We ran PBEsol on NaCl-type InTe ((111) in-plane biaxial strain of -1%) and found that its phonon-limited resistivity at 300 K is 17.3 μΩ cm. We ran PBEsol on GaAs (gallium arsenide) (+2.4% uniaxial deformation along [110], cell otherwise fixed) and found that its lowest optical phonon at the zone centre (negative if imaginary) is 251.7 cm⁻¹. When the Ag-Al compound AgAl3 (Pm-3m) is calculated with PBEsol, the bulk modulus is 92 GPa. We ran PBEsol on BN (F-43m) and found that its shear modulus (Hill average) is 389.7 GPa, its Young's modulus (Hill average) is 875.2 GPa, its elastic constant C11 is 792.8 GPa, its elastic constant C12 is 183.9 GPa and its elastic constant C44 is 459.7 GPa. Experimentally, BN (F-43m) has a shear modulus of 405 GPa (cubic (c-BN)), a Young's modulus of 890 GPa (cubic), a C11 of 820 GPa (cubic (c-BN)), a C12 of 190 GPa and a C44 of 480 GPa. When HgZnS2 (mercury zinc sulfide) (P3m1) is calculated with PBE, the elastic constant C13 is 39.21 GPa, the elastic constant C33 is 114.5 GPa, the elastic constant C44 is 19.32 GPa, the Poisson's ratio (Hill average) is 0.333, the longitudinal speed of sound in a polycrystal is 3.836 km/s and the transverse speed of sound in a polycrystal is 1.919 km/s. When WSiC2 (P63mc) is calculated with r2SCAN, the density is 8.402 g/cm³, the mean distance to the nearest neighbour is 1.932 Å, the lattice constant a is 3.099 Å, the lattice constant c is 11.21 Å and the mean distance from the W site to its 4 nearest neighbours is 2.056 Å. We ran PBE on the Mo-Ru-Co compound MoRuCo2 (P4/mmm) (constrained to the TaRuCo2 lattice) and found that its net magnetic moment is 0.00 μB/atom. We ran PBEsol on half-Heusler NiTiSi and found that its formation energy is -0.82 eV/atom.